{"formula": "trigonal yttrium oxide (Y₂O)", "sg": "#164", "xc": "PBEsol", "B_0 [GPa]": 85}
{"formula": "Ba2Pt2Au2BiAsP2", "sg": "P4mm", "xc": "SOGGA11", "E_f [eV atom⁻¹]": -0.8}
{"formula": "monoclinic Mg₃As₂ (magnesium arsenide)", "sg": "#12", "xc": "DD-RSH-CAM", "theoretical lowest direct bandgap [eV]": 1.649, "lab value": "Mg3As2 (cubic, Ia-3): band gap = 2.6 eV"}
{"formula": "RuCo3Pt2Ni2", "sg": "P-4m2", "case": "at 4 GPa", "xc": "PBEsol+DMFT", "maximum PM-phase persistent d-shell moment [μB]": 1.322, "instantaneous d-shell moment (maximum over sites) [μB]": 1.774, "quasiparticle mass renormalization": 2.457}
{"formula": "orthorhombic lead monoxide", "xc": "r2SCAN+rVV10", "atomic volume [Å³ per atom]": 19, "lab value": "volume = 19.30 Å³/atom (diffraction)"}
{"formula": "orthorhombic GaIn₅P₄Sb₂", "sg": "#25", "xc": "PET-MAD-S 1.6 (machine-learned potential)", "remark": "without LO-TO splitting", "highest optical phonon frequency at Γ [cm⁻¹]": 327}
{"formula": "Ni2Cu4Al", "sg": "R3m", "xc": "HSE03", "near-Fermi-level density of states (DOS, window half-width ≈ 0.2 eV) [states/eV per atom]": 0.294, "largest local magnetic moment (spin contribution) [μB]": 1.087}
{"formula": "monoclinic BaSbSe₂F", "sg": "#14", "xc": "r2SCAN+D3(BJ)-ATM", "theoretical lowest direct bandgap [eV]": 1.727}
{"formula": "hexagonal Co-Ir compound Co₇Ir", "sg": "#187", "xc": "PBEsol", "near-Fermi-level density of states (DOS, window half-width ≈ 0.2 eV) [states/eV per atom]": 1.148, "spin polarization ratio near the Fermi energy [%]": -13.48, "largest local magnetic moment (spin contribution) [μB]": 1.757}
{"formula": "Ba3SeO6", "sg": "R-3", "xc": "r2SCAN", "atomic volume [Å³ per atom]": 16}
{"formula": "tetragonal iron aluminum germanide (FeAlGe)", "sg": "#107", "xc": "SevenNet-0 (machine-learned potential)", "remark": "without LO-TO splitting", "highest optical phonon frequency at Γ [cm⁻¹]": 329}
{"formula": "rhombohedral calcium tin selenide (CaSn₄Se₅)", "sg": "#166", "xc": "HSE06", "a-axis length [Å]": 4.248, "lattice parameter c [Å]": 52.29, "density [g/cc]": 5.546, "mean nearest-neighbor separation [Å]": 3.001, "shortest Ca nearest-neighbour distance [Å]": 2.986, "longest Ca bond length in the first coordination shell [Å]": 2.986}
{"formula": "monoclinic Zr-Ta-Fe compound ZrTaFe₇", "sg": "#8", "xc": "SCAN+rVV10", "remark": "doubtful: it includes the strain energy of another functional's geometry", "E_f [eV atom⁻¹]": -0.1}
{"formula": "tetragonal iridium aluminum oxide (IrAlO₄)", "sg": "#109", "xc": "PBEsol", "remark": "doubtful: two programs disagree under PBEsol", "reflectivity at 589 nm [%]": 25.45, "k (589 nm)": 1.229, "k (193 nm)": 1.085}
{"formula": "trigonal SnHf₂S₅Se", "sg": "#156", "xc": "r2SCAN+D3(BJ)", "median photon energy of the optical transitions [eV]": 5.245}
{"formula": "BiAsTe", "sg": "Pnma", "xc": "PBEsol", "B_0 [GPa]": 36}